DFT results

Task: estimate the r²SCAN result for TiMoN2 in Pnma.
Answer: magnetization M 0.00 μB per atom

Task: estimate the r2SCANh result for CaPbZr$_{2}$O$_{6}$ in Pmc2$_{1}$.
Answer: calculated bandgap energy 4.50 eV

Task: estimate the r²SCAN result for Tc3Pt in P63/mmc.
Answer: magnetization M 0.00 μB per atom

Q: What does HSE give for (BrOF2)(AsF6) in Pna21?
A: The calculated direct gap E$_{g}$^dir is 5.95 eV.

Task: estimate the HSE result for ZnGa$_{2}$SiAs$_{4}$ in I$\bar{4}$2m.
Answer: calculated bandgap energy 1.68 eV

Q: What does r²SCAN give for HfTiRu$_{2}$ in Fm$\bar{3}$m?
A: The magnetization M is 0.00 μB per atom.

Q: What does r2SCAN+DMFT at 600 K with a fixed double counting, paramagnetic give for YCoSn in Pnma?
A: The paramagnetic DMFT band gap is 0.0 eV, the largest DMFT instantaneous on-site magnetic moment (z component) is 1.47 μ_B and the largest screened local moment along one axis from paramagnetic DMFT is 0.39 μ_B.

Q: What does r²SCAN give for FeIrO$_{4}$ in Cmmm?
A: The volumetric mass density is 8.24 g/cm^3, the decomposition energy (negative if stable) is 1 meV atom⁻¹, the cohesive energy per atom is 5.05 eV/atom and the total DOS at the Fermi energy is 0.15 per eV per atom.

Q: What does HSE give for AgV2O6 in P-1?
A: The volume is 14.0 Å³/atom.

Q: What does r2SCAN+rVV10 give for the AlN(21$\bar{3}$0) surface?
A: The γ$_{surf}$ is 2.74 J m⁻².

Task: estimate the DD-r2SCANH with spin-orbit coupling result for S$_{2}$Br$_{2}$ in Aea2.
Answer: energy by which the lowest direct gap exceeds the band gap with the DD-r2SCANH functional 0.19 eV

When Mg4Nb2O9 (P-3c1) is measured, the volume is 10.79 Å³/atom (diffraction).
Task: estimate the r²SCAN result for Mg$_{4}$Nb$_{2}$O$_{9}$ in P$\bar{3}$c1.
Answer: volume 10.8 Å³/atom

Task: estimate the derived from diffusion Monte Carlo on cohesion (with LDA's fixed nodes) and from the RPA on formation and cohesion (on r2SCAN's orbitals) result for CaAl$_{2}$Se$_{2}$S$_{2}$ in Cccm.
Answer: RPA underestimate of E$_{coh}$ 0.25 eV/atom

Q: What does PBEsol+DMFT at 600 K with a fixed double counting, paramagnetic give for Heusler Co$_{2}$NbGa?
A: The paramagnetic DMFT band gap is 0.0 eV, the effective mass enhancement from dynamical mean-field theory is 2.03, the DMFT Sommerfeld coefficient per mole of formula units is 28.2 mJ/(mol K²), the DMFT instantaneous local magnetic moment is 1.692 μ_B and the DMFT persistent local moment is 0.56 μ_B.

Task: estimate the classical Monte Carlo in a field (on HSE06's couplings and r2SCAN's moments) result for CdCr$_{2}$Te$_{4}$ in Fd$\bar{3}$m.
Answer: volumetric ΔS$_{max}$ magnitude (0–5 T) 14.7 mJ/(cm³ K) and ΔS$_{max}$ magnitude (0–5 T) 2.4 J/(kg K)

Task: estimate the r2SCAN+rVV10 result for the CdAsP(13$\bar{1}$) surface in C2.
Answer: γ$_{surf}$ 0.72 J m⁻²